formula & symmetry & system & method & remark & result & experimental value \\
\hline
SiO2 & Ama2 & -1% biaxial strain in the (100) plane & DFT (LDA) & doubtful & orientationally averaged effective hole mass (harmonic average) 4.114 m0 & - \\
trigonal ordered Ge0.875Sn0.125 & P3m1 & (0001)-plane biaxial strain: +3%, cell clamped out of plane & HSE03 & doubtful: the step to a band edge, which was taken from another method's bands, may not hold here & calculated band-gap energy 0.00 eV & Ge0.875Sn0.125 (alloy, Fd-3m): band gap 0.46 eV (film, 295 K, photoluminescence peak) \\
monoclinic SnSi2Ge3 & Cc & biaxially strained by +1.5% in the (001) plane & DFT-r2SCAN & - & orientationally averaged effective hole mass (harmonic average) 0.106 m0; elastic strain energy 5.452 meV/atom; average in-plane stress (σxx + σyy)/2 (tensile > 0) 2.545 GPa & - \\
orthorhombic Ti2CuAl & Pmmm & - & WC & doubtful & average electron speed at the Fermi level 3.006 10⁵ m/s & - \\